Simulation summary

CdIn2SeS3 (Imm2) | DFT-r2SCAN | net magnetization 0.00 μB per atom
Zr3Cd3N (Fd-3m), (110)-oriented surface | r2SCAN+rVV10 | E_vac − EF 4.04 eV
α-Na2UO4 | DFT-r2SCAN | bulk modulus B 65 GPa
SrCu2Al3 (P6/mmm), (10-10)-oriented surface | DFT-r2SCAN | r2SCAN molecular adsorption energy of N2 -0.27 eV
MgV2O5 (Pmmn) | r2SCAN+U | volumetric mass density 3.70 g/cm³
Pb4P3 (R-3m) | r2SCAN+rVV10 | bulk modulus B 47 GPa
Mg3NF3 (Pm-3m) | QSGW with the vertex | Eg (QSGW with vertex corrections) 7.68 eV | vertex-corrected QSGW direct band gap 7.68 eV
GdMn3V4O12 (Im-3) | DFT-HSE06 | calculated lowest direct bandgap 1.54 eV
3R-WS2 | r2SCAN+D4 | volume per atom 18.2 Å^3/atom; vs experimental value: volume 17.74 Å³/atom (diffraction)
SrLaInO4 (Pca21) | DFT-r2SCAN | volume per atom 15.6 Å^3/atom
KCu3S2 (C2/m) | DFT-HSE06 | calculated band gap 1.53 eV; vs experimental value: band gap 1.46 eV (powder, UV-vis absorption)
Sr7PbW16O48 (C2/m) | r2SCAN+U | heat of formation -2.40 eV per atom
SbTe2 (C2/m) | rev-vdW-DF2 | volume per atom 33.7 Å^3/atom
Co2O(AsO4) (I41/amd) | DFT-r2SCAN | crystal elongation from the Wulff construction 1 | flatness of the Wulff construction 1.5 | percentage of total facet area from the dominant form in the equilibrium morphology 53 % | weighted surface energy γ̄ (Wulff shape) 0.74 J m⁻² | formation energy of a 5-nanometer particle -1.166 eV per atom | sphericity of the Wulff shape 0.90
Sr2Zn3As2O2 (I4/mmm) | DFT-HSE06 | calculated lowest direct bandgap 1.57 eV | calculated band gap in the presence of spin-orbit coupling 1.41 eV | volumetric mass density 5.76 g/cm³ | energy relative to competing phases 4 meV atom⁻¹
ScAuSi (P-6m2) | DFT-r2SCAN | calculated band gap 0.00 eV